First-principles data

Nb2SnC MAX phase (P63/mmc) by r2SCANh => C33 288 GPa, C44 119 GPa, C66 85.0 GPa
gillespite (BaFeO10Si4) by LDA => net magnetic moment μ 0.25 μB per atom
Bi12GeO20 (I23) by HSE06 => E_form -1.19 eV/atom
NiWO4 (P2/c) by BLYP (remark: in its own antiferromagnetic order) => net magnetic moment μ 0.00 μB per atom
hexagonal CdSe by revTPSS => shear modulus (isotropic average) 13.5 GPa, aggregate Young's modulus 36.9 GPa, Poisson's ratio (polycrystalline average) 0.371, C11 66.7 GPa, C12 40.9 GPa, C13 34.9 GPa [experiment: shear modulus 15.3 GPa, Young's modulus 42 GPa, Poisson's ratio 0.37, C11 74.9 GPa (single crystal, 300 K), C12 45.16 GPa (hexagonal, single crystal, 298 K), C13 39.3 GPa (single crystal, 298 K)]
marcasite-type FeSe2 (Pnnm) by optB86b-vdW => lattice parameter along the a axis 4.789 Å, unit cell dimension b 5.758 Å, c lattice constant 3.576 Å [experiment: a = 4.804, b = 5.784, c = 3.586 Å (diffraction, on the paper's own axes)]
Ag6Mo10O33 (P-1) by revPBE (remark: it relaxed far from the starting structure; of the electrons alone, at long wavelengths) => optical refractive index 1.84, double refraction 0.173
B1 AgF by r2SCAN-L => lattice parameter along the a axis 4.948 Å [experiment: a = 4.93 Å (NaCl type)]
rock-salt BrNa by SCAN => computed direct band gap 5.00 eV [experiment: optical gap 6.7 eV (lowest absorption peak)]
EuLiPSe4 (Ama2) by vdW-DF2 => lattice parameter along the a axis 9.969 Å, unit cell dimension b 10.197 Å, c lattice constant 7.795 Å [experiment: a = 10.559, b = 10.415, c = 6.492 Å (crystal structure refinement, on the paper's own axes)]
CsHgSe3Y (Cmcm) by B3LYP => atomic volume 34.4 Å³/atom [experiment: volume 30.65 Å³/atom (153 K, diffraction)]
marcasite-type OsSb2 by BEEF-vdW => E_form 0.06 eV/atom [experiment: formation enthalpy -22.2 kJ/mol (powder, high-temperature direct synthesis calorimetry)]